Crystal	Space group	Case	Theory	Result	experiment
Pb3S2Se(0 1 0) surface	Immm	film thickness 12.0 Å	r²SCAN+SOC	ionization potential 4.66 eV	-
defect chalcopyrite ZnGa2Se4	I-4	In substituting for Zn, 1 in 5	HSE06	calculated widest gap in the density of states around E_F 2.139 eV; calculated energy gap between occupied and unoccupied states 0.000 eV	undoped ZnGa2Se4 (I-4): band gap = 2.47 eV (powder, 295 K, diffuse reflectance)